Calculated properties

PET-OMat-S (machine-learned potential) predicts that Mn<sub>3</sub>Ir [Pm-3m, No. 221] has a volume of 12.6 Å³/atom.
HSE12 gives MoC [Cmcm, No. 63] (under an applied pressure of 8 GPa) a volume of 10.4 Å³/atom.
HSE12 gives Mo<sub>3</sub>Ir [Pm-3n, No. 223] (+2% [111] uniaxial strain) a density of states within about 0.2 eV of the Fermi level of 0.715 states/eV per atom, an energy relative to the unstrained cell of 4.806 meV/atom and a uniaxial stress, positive in tension of 4.705 GPa.
DFT-HSE06 gives Na<sub>4</sub>BaSb<sub>2</sub> [R-3m, No. 166] (lattice parameters set to Na<sub>4</sub>BaAs<sub>2</sub> values) a calculated band gap of 1.53 eV.
HSE06+D3 predicts that BaO<sub>4</sub>Br<sub>2</sub> [Ccce, No. 68] has a volume of 19.8 Å³/atom.
DFT-HSE06 gives Ti3BC3 [P4/mmm] a calculated band gap of 0.00 eV.
DFT-HSE06 gives Cu<sub>2</sub>CaGeS<sub>2</sub>Te<sub>2</sub> [Fmm2, No. 42] a volume of 24.6 Å³/atom.
Experiment gives LaVO4 (P21/c) a highest zone-centre phonon of 882 cm⁻¹ (single crystal, polarized Raman). DFT-PBEsol predicts that LaVO<sub>4</sub> [I4<sub>1</sub>/a, No. 88] (remark: without LO-TO splitting) has a top optical phonon of 835 cm-1.
DFT-PBEsol predicts that HfTiMoNi [P4mm] (remark: without LO-TO splitting) has a top optical phonon of 277 cm-1.
DFT-r2SCAN predicts that InGaP<sub>2</sub> [Cm, No. 8] has a lowest optical phonon at the zone centre (negative if imaginary) of 56.51 cm⁻¹.
AM05 predicts that B<sub>3</sub>N<sub>2</sub>P [Imm2, No. 44] has a bulk modulus of 272 GPa.
DFT (LDA) gives α-Zn<sub>2</sub>V<sub>2</sub>O<sub>7</sub> (-1% [001] uniaxial strain) a calculated smallest direct gap of 2.500 eV.
DFT-PBEsol gives CuAlSnTe4 [I-4] (remark: without LO-TO splitting) a top optical phonon of 301 cm-1.
DFT-r2SCAN predicts that Mg5Y [P2/m] has a volume of 24.4 Å³/atom.
DFT-PBEsol gives Ba<sub>2</sub>MgInZn<sub>2</sub>Ga<sub>4</sub> [C222, No. 21] a longitudinal speed of sound in a polycrystal of 4.051 km/s, a transverse speed of sound in a polycrystal of 2.449 km/s and an elastic Debye temperature of 283.6 K.
DFT-HSE06 predicts that LaPdSn<sub>2</sub>Si [I4mm, No. 107] has a volume of 22.8 Å³/atom.